First-principles data

Within vdW-DF-cx, ScMnGe (No. 189) is found to have a N(E) within ~0.4 eV of E_F of 0.919 states/eV per atom, a spin polarization near E_F of -28.76 % and a highest spin moment of any atom of 2.935 μB.
Within HSE06, SnSi3 (Pmmn) is found to have a distance from Sn to its farthest first-shell neighbor of 2.602 Å.
Within HSE06, NaAlH4 (No. 63) (remark: doubtful: it includes the strain energy of another functional's geometry) is found to have a formation energy of -0.16 eV atom⁻¹. Experiment gives NaAlH4 (I41/a) a formation enthalpy of -27 kcal/mol (298 K).
Within PBEsol, YNiSb (F-43m) is found to have a directionally averaged lattice thermal conductivity κ_L at 300 K of 9.561 W/m-K and an average lattice thermal conductivity of the isotopically pure crystal at 300 K of 9.818 W/m-K. In experiments on it, the thermal conductivity is 2.3 W/(m K) (300 K, lattice part).